At the LDA level, a nanosheet of P2 Pt1 Se6 Sn1 (C2) (1 monolayer) shows an electron affinity of 4.71 eV.
In the lab, GeS (Pnma) shows an electron affinity of 4.11 eV (photoemission ionisation energy minus band gap). At the rev-vdW-DF2 level, a nanosheet of α-germanium(II) sulfide (1 monolayer) shows an electron affinity of 3.58 eV.
At the PBE0@PBE level, the (11-20) facet of ordered Ga0.5Al0.5N (R3m) (9.4-Å-thick slab) shows an electron affinity of 2.96 eV.
According to r2SCAN+D3(BJ), a nanosheet of ordered SnS0.5Se1.5 (P21/m) (2-layer stack) has an electron affinity of 5.25 eV.
According to LDA, a nanosheet of Pt3 S5 Se1 (R3) (2-layer stack) (remark: doubtful) has an electron affinity of 5.19 eV.
According to HSE06, the (001) surface of HfZr3O8 (Immm) (10.4 Å film) has an electron affinity of 3.78 eV.
When ZnSnP2 (chalcopyrite, I-42d) is measured, the electron affinity is 4.25 eV. According to PBEsol, the (110) facet of chalcopyrite zinc tin diphosphide (4.0-Å-thick slab) has an electron affinity of 4.28 eV.
At the PBE level, the (11-20) facet of ordered YSc0.5Ga0.5N2 (R3m) (6.6-Å-thick slab) shows an electron affinity of 1.96 eV.
At the PBE level, the (11-20) facet of ordered Sn0.25Si0.25Ge0.5 (R3m) (H-terminated 6.3 Å slab) shows an electron affinity of 3.54 eV.
Measurements on the (100) surface of Ga2O3 (C2/m) find an electron affinity of 4 eV (single crystal, (100) face, photoemission spectroscopy). According to PW91, the (100) facet of β-gallium sesquioxide (C2/m) (11.9-Å-thick slab) has an electron affinity of 4.83 eV.
At the PBEsol level, the (010) facet of Mg2SnO4 (magnesium orthostannate) (Pbam) (9.8-Å-thick slab) shows an electron affinity of 3.67 eV.
According to PBE, the (100) facet of ordered InP0.8As0.2 (I-4m2) (8.5-Å-thick slab) has an electron affinity of 4.05 eV.
According to PBE, the (100) facet of Bi2O2Se (bismuth oxyselenide) (I4/mmm) (7.7-Å-thick slab) has an electron affinity of 3.70 eV.
Measurements on SnO (P4/nmm) find an electron affinity of 3.8 eV (printed film about 4 nm thick, UPS). At the PBEsol+D3 level, a sheet of SnO (Pmn21) (4 layers) shows an electron affinity of 3.48 eV.
At the HSE06 level, a nanosheet of Al1 B3 N4 shows an electron affinity of 1.25 eV.
At the r2SCAN level, the (110) surface of half-Heusler LiCdAs (F-43m) (8.9 Å film) shows an electron affinity of 3.57 eV.
At the rev-vdW-DF2 level, a nanosheet of Se1 Te1 W1 (P-3m1) (1 monolayer) (remark: doubtful) shows an electron affinity of 3.40 eV.
At the PBEsol level, the (010) surface of In3Al2P3As2 (Cm) (8.2 Å film) shows an electron affinity of 4.08 eV.
In the lab, AlAs (F-43m) shows an electron affinity of 3.5 eV (300 K). According to r2SCAN, the (110) facet of B3 aluminium arsenide (4.0-Å-thick slab) has an electron affinity of 3.62 eV.
Experimentally, BN (cubic, F-43m) has an electron affinity of -0.3 eV. At the PBE0@PBE level, a nanosheet of BN (boron nitride) (P-6m2) (5-layer stack) shows an electron affinity of 0.57 eV.
According to LDA, a nanosheet of Li1 O2 Sb1 (P4mm) (3-layer stack) (remark: doubtful) has an electron affinity of 3.63 eV.
According to HSE06@PBE, the (110) facet of O2 S1 Zn3 (Cmc21) (10.2-Å-thick slab) has an electron affinity of 4.36 eV.
According to LDA, the (11-20) facet of InF3 (indium trifluoride) (R-3c) (8.1-Å-thick slab) has an electron affinity of 6.92 eV.
At the HSE06@PBE level, a nanosheet of Bi2 Ge1 Te4 (biaxial strain ε_∥ = +3%) (remark: doubtful) shows an electron affinity of 4.56 eV.